Crystal; Symmetry; Case; experimental value; Theory; Result
Ba12Mg3Ir2; Immm; -; -; r2SCAN meta-GGA; magnetic moment 0.2 μB/atom
Mo2Ta3C2N3; Amm2, #38; -; -; r²SCAN+rVV10; magnetic moment 0.0 μB/atom
Hg2Sr; Imma, #74; -; volume 26.81 Å³/atom (diffraction); r2SCAN meta-GGA; volume 28 Å³/atom
Cr3VO6; R3; start: r²SCAN; -; G0W0@r²SCAN; "band gap by G0W0 from r2SCAN 1.50 eV; least direct gap within one spin by G0W0 from r2SCAN 1.53 eV; splitting of the conduction edge between the spins by G0W0 from r2SCAN 0.92 eV; splitting of the valence edge between the spins by G0W0 from r2SCAN 0.94 eV"
TeF4; P2_12_12_1, #19; -; -; HSE06 hybrid DFT; calculated band gap 5.8 eV
layered LiFeO2; R-3m; -; LiFeO2 (cubic, Fm-3m): density 4.368 g/cm³ (single crystal); r2SCAN meta-GGA; "density 4.35 g/cm³; energy above competing phases 54 meV/atom; cohesive energy 4.85 eV/atom"
galenobismutite (Bi2PbS4); -; -; -; r²SCAN+rVV10; formation energy -0.5 eV/atom
BeLi2F4; I-42d, #122; start: r²SCAN; -; G0W0@r²SCAN; "least direct gap by G0W0 from r2SCAN 13.51 eV; excess of the least direct gap over the band gap by G0W0 from r2SCAN 0.00 eV"
AlZnRhTi; F-43m, #216; -; -; r²SCANh; volume 14 Å³/atom
ZrP2; Pa-3, #205; -; ZrP2 (Pnma): volume 16.69 Å³/atom (diffraction); DFT (PBE); volume 21 Å³/atom
FeNiKF6; P4_2/mmc, #131; -; -; r²SCAN+U; magnetic moment 0.0 μB/atom
ZrAl; P4/mmm; -; -; r2SCAN meta-GGA; magnetic moment 0.0 μB/atom